When MnO (Fm-3m) is measured, the ordered moment is 4.7 μB (rock-salt, for Mn). According to BEEF-vdW, rock-salt MnO has a Mn spin moment of 4.15 μ_B.
According to HISS, RbTbSe₂ (R3̄m) (based on the r²SCAN-rVV10 crystal structure) (remark: 4f levels left out) has a theoretical lowest direct bandgap of 3.90 eV.
At the r²SCANh level, cubic RbBH₄ (F4̄3m) shows an elastic stiffness constant C33 of 34.4 GPa, an elastic stiffness constant C44 of 5.9 GPa and an elastic stiffness constant C66 of 5.9 GPa.
Measurements on Bi2Te3 (R-3m) find a smallest direct gap of 0.18 eV. According to HSE06 with spin-orbit coupling, rhombohedral Bi₂Te₃ (based on the r²SCAN-rVV10 crystal structure) has a theoretical lowest direct bandgap of 0.19 eV.
As measured, Ba2BiInS5 (Cmc21) has a = 4.253, b = 18.252, c = 12.685 Å (293 K, diffraction, on the paper's own axes). At the rVV10 level, Ba2BiInS5 (Cmc21) shows a unit cell dimension a of 4.221 Å, a b lattice parameter of 18.546 Å and a length of lattice vector c of 12.871 Å.
Experimentally, CeWO4Cl (Pc) has a volume of 15.78 Å³/atom (298 K, diffraction). At the r²SCAN+D4 level, CeWO₄Cl (Pc) shows a mean atomic volume of 15.7 Å^3/atom.
When RuO2 (P42/mnm) is measured, a = 4.49, c = 3.106 Å. According to revPBE, RuO₂ (P4₂/mnm) has a unit cell dimension a of 4.552 Å and a length of lattice vector c of 3.127 Å.
Experimentally, CuAs2O4 (P42/mbc) has a net moment of 0.15 μB/atom (at 1.85 K, by SQUID magnetometry, on randomly oriented crystals). At the r²SCAN0 level, trippkeite CuAs₂O₄ shows a net magnetic moment μ of 0.14 μ_B/atom.
According to r²SCAN+U, Ca₂CuO₃ (Immm) has a B0 of 125 GPa.
At the HSE06 hybrid DFT level, columbite CoNb₂O₆ (r2SCAN-D4 optimized structure) (remark: on the structure from r²SCAN+D4) shows an electronic dielectric constant of 5.04.
Experimentally, SrF2 (Fm-3m) has a formation enthalpy of -289 kcal/mol (298 K). According to DFT (PBE), cubic SrF₂ (Fm3̄m) has a formation energy from the elements of -3.93 eV atom⁻¹.
In the lab, MgF2 (P42/mnm) shows a formation enthalpy of -1124 kJ/mol (quoted CODATA key value). According to r²SCAN+D3, rutile MgF2 (P42/mnm) has a formation energy from the elements of -3.86 eV atom⁻¹.